Computed values

ZnBi2SiO6 (R3, No. 146) by MACE-MPA-0 (machine-learned potential) → mean atomic volume 12.0 Å³ per atom
Cd3Hg3S5Se (P3m1, No. 156), (0001) biaxial strain, ε = -1% by DFT (r2SCAN) → mean atomic volume 26.1 Å³ per atom
L12 Au3Ni, under 8 GPa by EAM (force field) → mean atomic volume 14.9 Å³ per atom
scandium aluminate (Cm, No. 8) by MACE-MPA-0 (machine-learned potential) → mean atomic volume 11.4 Å³ per atom; vs experimental value: ScAlO3 (Pnma): volume 9.30 Å³/atom (283 K, diffraction)
cubic PbTiO3 (Pm-3m) by WC → mean atomic volume 12.1 Å³ per atom; vs experimental value: PbTiO3 (P4mm): volume 12.66 Å³/atom (90 K, diffraction)
Hf5ZrN6 (P-6m2), at 16 GPa by AM05 → mean atomic volume 10.9 Å³ per atom
CoNiSi4 (P4/mmm), -3% biaxial strain in the (001) plane by DFT-PBEsol → mean atomic volume 12.4 Å³ per atom
WMoN2 (P3m1, No. 156) by DFT-PBEsol → mean atomic volume 9.9 Å³ per atom
rock-salt lanthanum phosphide (Fm-3m, No. 225) by PET-OMAD-S (machine-learned potential) → mean atomic volume 26.9 Å³ per atom; vs experimental value: volume 27.18 Å³/atom (diffraction)
antimony(III) sulfide (R-3m, No. 166), (0001) biaxial strain, ε = -1.2% by PET-OMat-S+D3(BJ) (machine-learned potential) → mean atomic volume 23.6 Å³ per atom; vs experimental value: unstrained Sb2S3 (Pnma): volume 24.25 Å³/atom (diffraction)
CuY3S3TeSe (P-6, No. 174) by PET-OMat-S (machine-learned potential) → mean atomic volume 35.9 Å³ per atom
trigonal Se (P3221), +0.5% biaxial strain in the (0001) plane by vdW-DF-cx → mean atomic volume 25.5 Å³ per atom; vs experimental value: unstrained Se (P3221): volume 27.10 Å³/atom (diffraction)